Calculated properties

With HSE, we obtain for L21 Ni2MnGa a formation energy of -0.47 eV/atom. Measurements on it find a formation enthalpy of -119.2 kJ/mol (298 K, direct reaction calorimetry).

With GGA-PBEsol, we obtain for monoclinic PbCrO4 [P2_1/c, no. 14] an elastic constant C33 of 66.9 GPa, an elastic constant C44 of 25.9 GPa and an elastic constant C66 of 17.4 GPa.

With PET-OMATPES (a learned potential that was trained on r²SCAN), at its own relaxed structure and not DFT's, we obtain for cubic UAl3 [Pm-3m, no. 221] a volume of 19.6 Å³/atom. As measured, UAl3 (Pm-3m) has a volume of 19.23 Å³/atom (diffraction).

With GGA-PBEsol, we obtain for cubic NaI [Fm-3m, no. 225] an electronic permittivity of 3.48. When it is measured, the electronic permittivity is 3.01 (290 K).

Calculations on rocksalt KI with revPBE (remark: without LO-TO splitting) yield a highest zone-center phonon of 72 cm-1. Experiment gives KI (Fm-3m) a highest zone-centre phonon of 101 cm⁻¹ (film, far-infrared transmission).

With GGA-PBE, we obtain for monoclinic RbBa2P5O15 [Pc, no. 7] a volume of 15.8 Å³/atom. In the lab, it shows a volume of 14.94 Å³/atom (173 K, diffraction).

With RPBE, we obtain for karelianite (V2O3) an isotropic shear modulus of 92.2 GPa, an isotropic Young's modulus of 238 GPa, an isotropic Poisson's ratio of 0.292, an elastic constant C11 of 283 GPa, an elastic constant C12 of 122 GPa and an elastic constant C13 of 149 GPa. Measurements on it find a shear modulus of 80.18 GPa (α-Al2O3 type (trigonal), single crystal, 273 K, Hill average, ultrasonic pulse), a Poisson's ratio of 0.294 (α-Al2O3 type (trigonal), single crystal, 298 K, Hill average, ultrasonic pulse), a C11 of 256 GPa (high-temperature metallic phase, 273 K), a C12 of 71 GPa (trigonal, single crystal, 293 K, ultrasonic) and a C13 of 150 GPa (high-temperature metallic phase, 273 K).

With r²SCAN0, we obtain for chalcopyrite CdGeAs2 an elastic constant C33 of 90.9 GPa, an elastic constant C44 of 47.7 GPa and an elastic constant C66 of 44.5 GPa. Experimentally, it has a C33 of 83.4 GPa (chalcopyrite, single crystal, 290 K, ultrasonic wave velocity), a C44 of 42.1 GPa (tetragonal, single crystal, 298 K) and a C66 of 40.8 GPa (tetragonal, single crystal, 298 K).

With an optimally tuned hybrid with spin-orbit coupling, we obtain for rhombohedral CsIO3 [R3m, no. 160] (single point on the r2SCAN geometry) a calculated least direct gap of 5.15 eV. When it is measured, the band gap is 4.2 eV (powder).

With r²SCAN, we obtain for Ti2InC MAX phase (remark: without LO-TO splitting) a highest zone-center phonon of 632 cm-1.

With LAK, we obtain for antifluorite Mg2Pb a bulk modulus of 35 GPa. Experimentally, Mg2Pb (Fm-3m) has a bulk modulus of 38.6 GPa (Voigt average from measured stiffnesses).

With r²SCAN+D3, we obtain for sodalite-type Ca4Al6WO16 [I-43m, no. 217] (remark: D3 may have made this false) a lattice constant a of 9.332 Å. In the lab, it shows a = 9.29 Å (diffraction).

With RPBE, we obtain for hexagonal Ce3Ga3Ge2O10S3 [P-62c, no. 190] a volume of 16.6 Å³/atom.

With revPBE+D3, we obtain for cubic Ni [Fm-3m, no. 225] a magnetic moment of 0.64 μB/atom. When Ni (Fm-3m) is measured, the saturation moment per atom is 0.604 μB (extrapolated to 0 K).

With revPBE, we obtain for sphalerite ZnSe a volume of 24.2 Å³/atom. Measurements on it find a volume of 22.55 Å³/atom (diffraction).

Calculations on scheelite-type BaWO4 [I41/a] (on the r2SCAN structure) with r²SCAN with independent particles and HSE06's gap yield an electronic permittivity of 3.52.